compound	symmetry	case	functional	volume per atom [Å³ per atom]	observed
lithium tantalum selenide LiTaSe$_{2}$	P$\bar{6}$m2	-	r2SCAN	18.6	-
PbHf$_{2}$C MAX phase	-	-	HSE06	17.9	-
cesium copper carbide CsCuC$_{2}$	P4$_{2}$/mmc	uniaxial strain ε = -0.75% along [110]	PET-OMAD-S (machine-learned potential)	27.2	-
Sr2GeO4	Fddd	-	r2SCAN	16.0	-
ordered KAl$_{0.5}$Ga$_{0.5}$Se$_{2}$	I$\bar{4}$	-	PBEsol	28.2	-
Ta3Sc2Zn	P4/mmm	-	LDA	17.6	-
Ti-Rh compound Ti$_{2}$Rh	I4/mmm	under biaxial strain of +1% in the (100) plane	AM05	15.0	-
KSbS2	C2/c	-1.5% uniaxial strain along [010]	PET-MAD-S 1.6+D3(BJ) (machine-learned potential)	28.3	-
Sr-Sn compound Sr$_{2}$Sn	Fm$\bar{3}$m	-	PBEsol	41.4	Sr2Sn (Pnma): volume 37.94 Å³/atom (diffraction)
HfO2	P42/nmc	-1.2% biaxial strain in the (100) plane	PBEsol	10.8	unstrained HfO2 (P21/c): volume 11.53 Å³/atom (diffraction)
strontium copper oxide Sr$_{2}$CuO$_{4}$	I4/mmm	at 8 gigapascals	r²SCAN+D3(BJ)	12.1	-
lead tin selenide Pb$_{3}$SnSe$_{4}$	P4/mmm	-	PET-OMat-S (machine-learned potential)	29.5	-